DFT results

1. zinc silicon nitride in R3m, at 3 GPa: GLLB-SC calculated minimum vertical band gap 1.947 eV
2. MgZn<sub>2</sub>SeTe<sub>2</sub> in P3m1: HSE06 hybrid DFT calculated minimum vertical band gap 1.468 eV
3. YbMg<sub>2</sub>Sb<sub>2</sub> in P-3m1, +1.5% biaxial strain in the (0001) plane: HSE06 hybrid DFT (remark: 4f levels left out) calculated minimum vertical band gap 1.700 eV
4. h-ScN in P63/mmc: GW (G0W0@PBE) calculated minimum vertical band gap 2.221 eV; vs experiment: ScN (rock-salt, Fm-3m): smallest direct gap = 2.1 eV
5. Sb<sub>2</sub>Se<sub>2</sub>Te in R-3m, -1% biaxial strain in the (0001) plane: HSE06@PBE calculated minimum vertical band gap 0.460 eV
6. BiSbSeTe<sub>2</sub> in Pm: HSE06@PBE calculated minimum vertical band gap 0.166 eV
7. SnGe<sub>2</sub>O<sub>6</sub> in C2, +2.4% biaxial strain in the (001) plane: DFT (PBE) calculated minimum vertical band gap 2.569 eV
8. In<sub>2</sub>TeS in Ima2: mBJ calculated minimum vertical band gap 0.436 eV
9. KNbS<sub>3</sub> in R3m: revPBE calculated minimum vertical band gap 1.381 eV
10. TiSnS<sub>4</sub> in P3m1, at 1 GPa: HSE06 hybrid DFT calculated minimum vertical band gap 1.330 eV
11. hexagonal boron nitride, +1.5% uniaxial strain along [0001]: r2SCAN meta-GGA calculated minimum vertical band gap 4.273 eV; vs experiment: BN (hexagonal (layered), P63/mmc): smallest direct gap = 6.42 eV (film, 300 K, photocurrent excitation spectroscopy)
12. hexagonal diamond silicon in P6<sub>3</sub>/mmc: revPBE calculated minimum vertical band gap 0.969 eV; vs experiment: Si (Fd-3m): smallest direct gap = 3.48 eV